DFT (r2SCAN) gives Sn3N4 [R-3m] an energy of formation of 0.4 eV per atom.

DFT-PBEsol gives BaC2 [C2/m] a volume of 23 Å³ per atom.

DFT (LDA) gives rhombohedral BaTiO3 [R3m] (+0.5% uniaxial strain along [11-20]) a calculated smallest direct gap of 2.588 eV. When unstrained BaTiO3 (tetragonal, P4mm) is measured, the smallest direct gap is 3.05 eV (single crystal, 298 K, from k^2 extrapolation, optical absorption edge).

hybrid DFT (HSE06) gives Sn2ZrF8 [C2/m] (+2.4% biaxial strain in the (001) plane) a calculated band gap of 5.2 eV.

MS-B86bl predicts that Cu2In [C2/c] (+2.4% biaxial strain in the (010) plane) has a density of states within about 0.2 eV of the Fermi level of 0.278 states/eV per atom.

AM05 gives Cs2H2FCl3 [Fmm2] (-2.4% uniaxial strain along [100]) a volume of 29 Å³ per atom.

DFT (r2SCAN) predicts that ordered Cd0.25Zn0.75O [Pmm2] has a density of 6.057 g/cm³, a mean distance to the nearest neighbour of 1.997 Å, a lattice constant a of 3.289 Å, a lattice constant b of 6.662 Å, a lattice constant c of 4.661 Å and a mean distance from the O site to its 4 nearest neighbours of 2.029 Å.

MACE-MPA-0 (machine-learned potential) gives Cs2Li2OIBr [I4mm] a volume of 30 Å³ per atom.

hybrid DFT (HSE06) gives MnTe [P63/mmc] (remark: not the ground state) a calculated band gap of 0.0 eV. In experiments on MnTe (P63/mmc), the band gap is 1.3 eV (roughly, an indirect gap, at liquid-helium temperature, on a bulk sample).

DFT (LDA) gives Cd3Se2Te [Imm2] a volume of 29 Å³ per atom.

hybrid DFT (HSE06) gives BaZnGa [P-6m2] a lowest optical phonon at the zone centre (negative if imaginary) of 75.87 cm⁻¹.

HISS predicts that RaAgSF [P4/nmm] (remark: without LO-TO splitting) has a top optical phonon of 289 cm⁻¹.